Calculations on ordered Si0.5Ge0.5 (space group P-6m2) (+0.75% (10-10) biaxial strain) with HSE06 yield a calculated band gap of 1.03 eV. In experiments on Si0.5Ge0.5 (alloy, amorphous), the optical gap is 1.45 eV (film, hydrogenated a-Si,Ge:H, about 50 at.% Ge, glow discharge, Tauc plot).

With HSE06, we obtain for Ga6PAs5 (space group C2) (under uniaxial strain of +1% in the [100] direction) a calculated band gap of 1.43 eV.

Calculations on IrGa4Al (space group I4/mcm) with WC yield a calculated band gap of 0.00 eV.

With HSE12s, we obtain for Hf2Zr2Se7Te (space group Cm) (+2% uniaxial strain along [001], other dimensions held) a calculated band gap of 0.41 eV.

Calculations on ZnO2 (space group Pa-3) (under uniaxial strain of +3% in the [110] direction) with PBEsol yield a calculated band gap of 2.11 eV. Experimentally, ZnO2 (Pa-3) has a band gap of 4.6 eV (nanostructure, optical absorption).

With r2SCAN-L, we obtain for Ag2ZnSiS4 (space group Pc) (uniaxially strained by +1.5% along [001], zero transverse strain) a calculated band gap of 1.95 eV. Experiment gives unstrained Ag2ZnSiS4 (monoclinic, Pc) a band gap of 3.28 eV (direct).

Calculations on Ca4Mg2As2BiSb (space group Cm) (under uniaxial strain of -0.5% in the [001] direction) with vdW-DF3-opt1 yield a calculated band gap of 0.93 eV.

With HSE06+D3(BJ), we obtain for Sn3GeS4Se4 (space group P2/m) a calculated band gap of 1.23 eV.

Calculations on InNi8CuSn2 (space group P3m1) (lattice parameters set to PdNi8CuSn2 values) with HSE06 yield a calculated band gap of 0.00 eV.

With HSE06, we obtain for CdSn4Se5 (space group I4/mmm) (remark: doubtful) a calculated band gap of 0.26 eV.

With HSE06, we obtain for Cd3Hg2ZnTe6 (space group Cm) a calculated band gap of 0.98 eV.

With HSE12, we obtain for Al2Ga3N3As2 (space group C2) (+1.5% (001) biaxial strain) a calculated band gap of 2.25 eV.

With GW (G0W0@HSE06), we obtain for C3H5NTe2 (space group P-1) (pressure: 4 GPa) a calculated band gap of 2.79 eV.

With HSE06, we obtain for antiperovskite Ca3SnO (space group Pm-3m) (at 0.5 GPa) a calculated band gap of 0.44 eV.

With r²SCAN, we obtain for Al2TaPO8 (space group Cmmm) (at 6 GPa) a calculated band gap of 1.93 eV.

With PBEsol, we obtain for Cu2ZnGaTe4 (space group C2) a calculated band gap of 0.00 eV.

Calculations on H-type La2Si2O7 (uniaxially strained by +1.6% along [010], zero transverse strain) with DD-RSH-CAM yield a calculated band gap of 8.53 eV.

Calculations on MgCdSi2As4 (space group Aem2) with r²SCAN yield a calculated band gap of 0.00 eV.

Calculations on Ta5NbC2As2 (space group Amm2) with vdW-DF2 yield a calculated band gap of 0.00 eV.

With TM, we obtain for Sc3In3Sb2Se4 (space group P-1) a calculated band gap of 0.00 eV.

Calculations on Hf4C2AsS (space group P-6m2) (under uniaxial strain of -0.5% in the [0001] direction) with r²SCAN yield a calculated band gap of 0.00 eV.

With r²SCAN, we obtain for Cu2In2SiGeSe8 (space group C2) a calculated band gap of 1.21 eV.

With vdW-DF2, we obtain for Lu2OIBr (space group C2/m) a calculated band gap of 0.18 eV.

Calculations on S (space group P3_221) with RS-DDH yield a calculated band gap of 3.81 eV. In the lab, S (Fddd) shows a band gap of 2.65 eV (direct).

Calculations on Hg3HfSe2Br6 (space group P2_1/c) with HSE06 yield a calculated band gap of 3.08 eV.

Calculations on Lu2Sc3Ga2N7 (space group I4mm) with HSE06 yield a calculated band gap of 1.05 eV.

Calculations on KLaBr4 (space group P4/mmm) with RS-DDH yield a calculated band gap of 5.22 eV.

With optB88-vdW, we obtain for ordered Sn1.25Si0.75Pb (space group P3m1) (pressure: 2 GPa) a calculated band gap of 0.00 eV.

Calculations on MgSc2SnO6 (space group R3) with HSE06 yield a calculated band gap of 5.48 eV.

With HSE06, we obtain for HfSnPtS6 (space group P-31c) a calculated band gap of 2.26 eV.

With vdW-DF, we obtain for Ag2MgS2 (space group P2_1/c) a calculated band gap of 0.20 eV.

Calculations on CuAgNi2Al2 (space group Amm2) with HSE06 yield a calculated band gap of 0.00 eV.